crystal  space group  functional  result  experimental value
SrCa(CO3)2  P-1  r²SCAN  mean atomic volume 13 Å^3/atom  SrCa(CO3)2 (Pmc21): volume 12.24 Å³/atom (diffraction)
GdRhZn  Pnma  r²SCAN  net spin moment 0.0 μB per atom  -
tetragonal LaNd$_{3}$Ge$_{2}$S$_{2}$  I4/mmm, tetragonal  r²SCAN+rVV10  crystal density 6.15 g/cm³; N(E$_{F}$) 0.194 per eV per atom  -
orthorhombic PbHgF$_{4}$  Fddd, orthorhombic  optB86b-vdW  net spin moment 0.0 μB per atom  -